According to r²SCAN, YScAg₂ in P4/mmm (remark: metallic, and in good metals electrons carry most of the heat) has an electronic thermal conductivity by Wiedemann Franz at 300 K of 33 W/(m K), a bulk over shear modulus of 2.63, a longitudinal sound speed of 4.25 km/s, a transverse sound speed of 2.13 km/s, a mean sound speed of 2.39 km/s, a Debye temperature of 255 K and a minimum lattice thermal conductivity of 0.61 W/(m K).
According to r²SCAN, Ni2RhPtGe2 in P4mm (remark: metallic, and in good metals electrons carry most of the heat) has an electronic thermal conductivity by Wiedemann Franz at 300 K of 31 W/(m K), a bulk over shear modulus of 3.42, a longitudinal sound speed of 4.97 km/s, a transverse sound speed of 2.28 km/s, a mean sound speed of 2.57 km/s, a Debye temperature of 323 K and a minimum lattice thermal conductivity of 0.95 W/(m K).
At the r²SCAN level, CaRhSi3 in I4mm (remark: metallic, and in good metals electrons carry most of the heat) shows an electronic thermal conductivity by Wiedemann Franz at 300 K of 22 W/(m K), a bulk over shear modulus of 2.77, a longitudinal sound speed of 6.09 km/s, a transverse sound speed of 3.01 km/s, a mean sound speed of 3.38 km/s, a Debye temperature of 390 K and a minimum lattice thermal conductivity of 1.0 W/(m K).
According to r²SCAN, SrAuAl in P2₁3 (remark: metallic, and in good metals electrons carry most of the heat) has an electronic thermal conductivity by Wiedemann Franz at 300 K of 23 W/(m K), a bulk over shear modulus of 3.18, a longitudinal sound speed of 3.47 km/s, a transverse sound speed of 1.63 km/s, a mean sound speed of 1.84 km/s, a Debye temperature of 183 K and a minimum lattice thermal conductivity of 0.42 W/(m K).
At the r2SCAN+rVV10 level, CaZrSb in P4/nmm (remark: metallic, and in good metals electrons carry most of the heat) shows an electronic thermal conductivity by Wiedemann Franz at 300 K (r2SCAN) of 28 W/(m K), a bulk over shear modulus of 1.69, a longitudinal sound speed of 4.73 km/s, a transverse sound speed of 2.72 km/s, a mean sound speed of 3.02 km/s, a Debye temperature of 302 K and a minimum lattice thermal conductivity of 0.64 W/(m K).
According to r²SCAN, Ir2Pt in I4/mmm (remark: metallic, and in good metals electrons carry most of the heat) has an electronic thermal conductivity by Wiedemann Franz at 300 K of 86 W/(m K), a bulk over shear modulus of 2.06, a longitudinal sound speed of 4.98 km/s, a transverse sound speed of 2.70 km/s, a mean sound speed of 3.02 km/s, a Debye temperature of 368 K and a minimum lattice thermal conductivity of 0.97 W/(m K).
At the r²SCAN level, MgTiPt6 in P4/mmm (remark: metallic, and in good metals electrons carry most of the heat) shows an electronic thermal conductivity by Wiedemann Franz at 300 K of 39 W/(m K), a bulk over shear modulus of 2.22, a longitudinal sound speed of 4.64 km/s, a transverse sound speed of 2.46 km/s, a mean sound speed of 2.75 km/s, a Debye temperature of 332 K and a minimum lattice thermal conductivity of 0.87 W/(m K).
At the r²SCAN level, Ta₄WMo in P4/mmm (remark: metallic, and in good metals electrons carry most of the heat) shows an electronic thermal conductivity by Wiedemann Franz at 300 K of 57 W/(m K), a bulk over shear modulus of 3.88, a longitudinal sound speed of 4.35 km/s, a transverse sound speed of 1.91 km/s, a mean sound speed of 2.15 km/s, a Debye temperature of 248 K and a minimum lattice thermal conductivity of 0.68 W/(m K).
According to r²SCAN, AgAu₂Zn in P4/mmm (remark: metallic, and in good metals electrons carry most of the heat) has an electronic thermal conductivity by Wiedemann Franz at 300 K of 140 W/(m K), a bulk over shear modulus of 5.59, a longitudinal sound speed of 3.35 km/s, a transverse sound speed of 1.27 km/s, a mean sound speed of 1.45 km/s, a Debye temperature of 169 K and a minimum lattice thermal conductivity of 0.51 W/(m K).
At the r²SCAN level, BaAgGa3 in I4mm (remark: metallic, and in good metals electrons carry most of the heat) shows an electronic thermal conductivity by Wiedemann Franz at 300 K (PBEsol) of 32 W/(m K), a bulk over shear modulus of 1.90, a longitudinal sound speed of 3.75 km/s, a transverse sound speed of 2.08 km/s, a mean sound speed of 2.32 km/s, a Debye temperature of 243 K and a minimum lattice thermal conductivity of 0.55 W/(m K).
At the r²SCAN level, B2 ScAl (remark: metallic, and in good metals electrons carry most of the heat) shows an electronic thermal conductivity by Wiedemann Franz at 300 K of 50 W/(m K), a bulk over shear modulus of 1.75, a longitudinal sound speed of 6.81 km/s, a transverse sound speed of 3.88 km/s, a mean sound speed of 4.31 km/s, a Debye temperature of 480 K and a minimum lattice thermal conductivity of 1.1 W/(m K).
According to r²SCAN, AgNiTe in F4̄3m (remark: metallic, and in good metals electrons carry most of the heat) has an electronic thermal conductivity by Wiedemann Franz at 300 K of 35 W/(m K), a bulk over shear modulus of 4.82, a longitudinal sound speed of 3.76 km/s, a transverse sound speed of 1.52 km/s, a mean sound speed of 1.72 km/s, a Debye temperature of 192 K and a minimum lattice thermal conductivity of 0.53 W/(m K).
According to r²SCAN, Mg₆AlSn in P4/mmm (remark: metallic, and in good metals electrons carry most of the heat) has an electronic thermal conductivity by Wiedemann Franz at 300 K of 94 W/(m K), a bulk over shear modulus of 1.71, a longitudinal sound speed of 5.49 km/s, a transverse sound speed of 3.14 km/s, a mean sound speed of 3.49 km/s, a Debye temperature of 374 K and a minimum lattice thermal conductivity of 0.85 W/(m K).
According to r²SCAN, MnZn₂ in I4₁/amd (remark: metallic, and in good metals electrons carry most of the heat) has an electronic thermal conductivity by Wiedemann Franz at 300 K (PBEsol) of 37 W/(m K), a bulk over shear modulus of 1.75, a longitudinal sound speed of 4.58 km/s, a transverse sound speed of 2.61 km/s, a mean sound speed of 2.90 km/s, a Debye temperature of 359 K and a minimum lattice thermal conductivity of 0.94 W/(m K).
At the r²SCAN level, NiP in Cmc21 (remark: metallic, and in good metals electrons carry most of the heat) shows an electronic thermal conductivity by Wiedemann Franz at 300 K of 15 W/(m K), a bulk over shear modulus of 2.19, a longitudinal sound speed of 6.76 km/s, a transverse sound speed of 3.60 km/s, a mean sound speed of 4.03 km/s, a Debye temperature of 520 K and a minimum lattice thermal conductivity of 1.5 W/(m K).
According to r²SCAN, LaCu4Au in F-43m (remark: metallic, and in good metals electrons carry most of the heat) has an electronic thermal conductivity by Wiedemann Franz at 300 K of 26 W/(m K), a bulk over shear modulus of 3.75, a longitudinal sound speed of 3.87 km/s, a transverse sound speed of 1.72 km/s, a mean sound speed of 1.94 km/s, a Debye temperature of 230 K and a minimum lattice thermal conductivity of 0.65 W/(m K).
At the r²SCAN level, YPd₅Al₂ in I4/mmm (remark: metallic, and in good metals electrons carry most of the heat) shows an electronic thermal conductivity by Wiedemann Franz at 300 K of 79 W/(m K), a bulk over shear modulus of 2.32, a longitudinal sound speed of 5.11 km/s, a transverse sound speed of 2.67 km/s, a mean sound speed of 2.99 km/s, a Debye temperature of 356 K and a minimum lattice thermal conductivity of 0.93 W/(m K).
At the r²SCAN level, SrAl₃Si in I4mm (remark: metallic, and in good metals electrons carry most of the heat) shows an electronic thermal conductivity by Wiedemann Franz at 300 K of 38 W/(m K), a bulk over shear modulus of 1.78, a longitudinal sound speed of 5.90 km/s, a transverse sound speed of 3.35 km/s, a mean sound speed of 3.72 km/s, a Debye temperature of 400 K and a minimum lattice thermal conductivity of 0.91 W/(m K).
As measured, Fe (Im-3m) has a longitudinal speed of sound of 5960 m/s, a transverse speed of sound of 3.24 km/s (polycrystal, 295 K), a mean speed of sound of 3.488 km/s (Debye velocity from nuclear resonant inelastic x-ray scattering) and a Debye temperature of 467 K (α, bcc). According to r²SCAN, bcc elemental iron in Im3̄m (remark: metallic, and in good metals electrons carry most of the heat) has an electronic thermal conductivity by Wiedemann Franz at 300 K (PBEsol) of 120 W/(m K), a bulk over shear modulus of 2.60, a longitudinal sound speed of 5.78 km/s, a transverse sound speed of 2.92 km/s, a mean sound speed of 3.27 km/s, a Debye temperature of 428 K and a minimum lattice thermal conductivity of 1.2 W/(m K).
At the r²SCAN level, HfTi₃C₄ in Pm3̄m (remark: metallic, and in good metals electrons carry most of the heat) shows an electronic thermal conductivity by Wiedemann Franz at 300 K of 44 W/(m K), a bulk over shear modulus of 1.34, a longitudinal sound speed of 8.43 km/s, a transverse sound speed of 5.16 km/s, a mean sound speed of 5.70 km/s, a Debye temperature of 768 K and a minimum lattice thermal conductivity of 2.1 W/(m K).
According to r²SCAN, La₂PdCuGe₄ in Amm2 (remark: metallic, and in good metals electrons carry most of the heat) has an electronic thermal conductivity by Wiedemann Franz at 300 K of 14 W/(m K), a bulk over shear modulus of 2.08, a longitudinal sound speed of 4.52 km/s, a transverse sound speed of 2.45 km/s, a mean sound speed of 2.73 km/s, a Debye temperature of 296 K and a minimum lattice thermal conductivity of 0.70 W/(m K).
At the r²SCAN level, Sc2SbSe in P-6m2 (remark: metallic, and in good metals electrons carry most of the heat) shows an electronic thermal conductivity by Wiedemann Franz at 300 K of 28 W/(m K), a bulk over shear modulus of 1.61, a longitudinal sound speed of 5.16 km/s, a transverse sound speed of 3.01 km/s, a mean sound speed of 3.34 km/s, a Debye temperature of 347 K and a minimum lattice thermal conductivity of 0.76 W/(m K).
According to r²SCAN, Ti₄C₂AsP in P6̄m2 (remark: metallic, and in good metals electrons carry most of the heat) has an electronic thermal conductivity by Wiedemann Franz at 300 K of 13 W/(m K), a bulk over shear modulus of 1.92, a longitudinal sound speed of 7.85 km/s, a transverse sound speed of 4.35 km/s, a mean sound speed of 4.85 km/s, a Debye temperature of 615 K and a minimum lattice thermal conductivity of 1.7 W/(m K).